{"compound": "BiSb3S6", "space_group": "Cm", "method": "rVV10", "V/N [Å^3/atom]": 26.5}
{"compound": "SnSi7", "space_group": "Amm2, orthorhombic", "system": "ε = +2.25% along [001], all other strain components zero", "method": "B3PW91", "calculated band gap [eV]": 1.21}
{"compound": "SrCuP", "space_group": "P63/mmc", "system": "on the lattice of BaCuP", "method": "optB88-vdW", "remark": "without LO-TO splitting", "highest Γ-point phonon frequency [cm^-1]": 208}
{"compound": "Xe", "space_group": "P6_3/mmc, hexagonal", "system": "P = 3 GPa", "method": "SevenNet-l3i5+D3(BJ) (machine-learned potential)", "remark": "without LO-TO splitting", "highest Γ-point phonon frequency [cm^-1]": 73}
{"compound": "GaIn3Se3S", "space_group": "Cm, monoclinic", "system": "P = 4 GPa", "method": "HSE06+D3(BJ)", "calculated minimum vertical band gap [eV]": 1.450}
{"compound": "CdInBiSe", "space_group": "R3m", "method": "PBEsol", "V/N [Å^3/atom]": 33.1}
{"compound": "TiRh3", "space_group": "R-3m", "method": "HSE06", "DOS within ~0.4 eV of EF [states/eV per atom]": 0.595}
{"compound": "AlMn2B2 MAB phase", "system": "uniaxial strain ∥ [100]: -2%", "method": "PBEsol+DMFT", "calculated band gap [eV]": 0.00, "experiment": "unstrained AlMn2B2 (Cmmm): band gap 0 eV (metallic, no gap)"}
{"compound": "Mg4IrAgSn2", "space_group": "P-6m2", "method": "PET-OMAD-S (machine-learned potential)", "lowest zone-center optical phonon frequency (negative if imaginary) [cm^-1]": 13.34}
{"compound": "rock-salt TiC", "space_group": "Fm-3m", "method": "HSE06", "V/N [Å^3/atom]": 10.0, "experiment": "volume 10.13 Å³/atom (diffraction)"}
{"compound": "Hg2STe", "space_group": "P3m1, trigonal", "method": "Stillinger-Weber (force field)", "V/N [Å^3/atom]": 29.0}
{"compound": "Fe2Pt3Ni", "space_group": "C2/m", "method": "r²SCAN+rVV10", "DOS within ~0.2 eV of EF [states/eV per atom]": 0.564, "DOS spin polarization near EF [%]": -54.22, "max. atomic spin moment ms [Bohr magnetons]": 3.422}
{"compound": "SnTiO4", "space_group": "Cmmm, orthorhombic", "method": "MVS", "calculated minimum vertical band gap [eV]": 2.287}
{"compound": "Bi3In4Sb", "space_group": "P-43m, cubic", "method": "HSE06", "remark": "doubtful: it includes the strain energy of another functional's geometry", "formation energy referenced to the F-43m phases of InSb and InBi [meV atom⁻¹]": 4.033}
{"compound": "Lu4S3O4", "space_group": "Amm2", "method": "r²SCAN", "remark": "without LO-TO splitting", "highest Γ-point phonon frequency [cm^-1]": 579}
{"compound": "LiLa2AuO2Se2", "space_group": "P-4m2", "method": "LDA", "hole effective mass (harmonic mean over directions) [mₑ]": 0.442, "Voigt–Reuss–Hill shear modulus [GPa]": 36.34, "Young's modulus E in the Hill approximation [GPa]": 94.99, "stiffness matrix element C11 [GPa]": 159.0, "stiffness matrix element C12 [GPa]": 55.76}